Task: estimate the PET-OMat-S (machine-learned potential) result for Mo3Zr2N5 (R-3m, #166).
Answer: formation energy -0.81 eV/atom

Q: What does PBE give for Ta4VC5 (R-3m, #166)?
A: The lattice constant a is 3.136 Å, the lattice constant c is 38.10 Å, the density is 12.81 g/cm³, the mean distance to the nearest neighbour is 2.201 Å, the shortest distance from V to its first shell of neighbours is 2.151 Å and the longest distance from V to its first shell of neighbours is 2.151 Å.

Q: What does HSE06@PBE give for Cs2Sn2Cl3Br3 (Pmm2, #25)?
A: The theoretical band gap is 1.34 eV.
In the lab, CsSnCl1.5Br1.5 (alloy, Pm-3m) shows a band gap of 2.26 eV (diffuse reflectance).

Q: What does LDA give for NiAs-type molybdenum mononitride (+6.75% shear strain between [1-100] and [11-20])?
A: The theoretical band gap is 0.00 eV.
In the lab, unstrained MoN (hexagonal, ordered, P63mc) shows a band gap of 0 eV (a metal, no gap).

Task: estimate the GFN1-xTB (tight binding) result for ordered Hf0.25Ti0.75N (C2/m, #12) (+3% biaxial strain in the (001) plane).
Answer: volume 9.7 Å³/atom

Q: What does PBEsol give for a two-dimensional crystal of TiSnTaS6 (+1.2% biaxial strain in its plane)?
A: The density of states within about 0.2 eV of the Fermi level is 0.193 states/eV per atom, the energy relative to the unstrained cell is 2.468 meV/atom and the mean in-plane stress, positive in tension is 0.982 N/m.

Q: What does MACE-MPA-0 (machine-learned potential) give for Pd4InGa (P-6m2)?
A: The formation energy is -0.51 eV/atom.

Q: What does r2SCAN give for rock-salt GeC (Fm-3m) (-3% biaxial strain in the (001) plane)?
A: The theoretical band gap is 0.00 eV.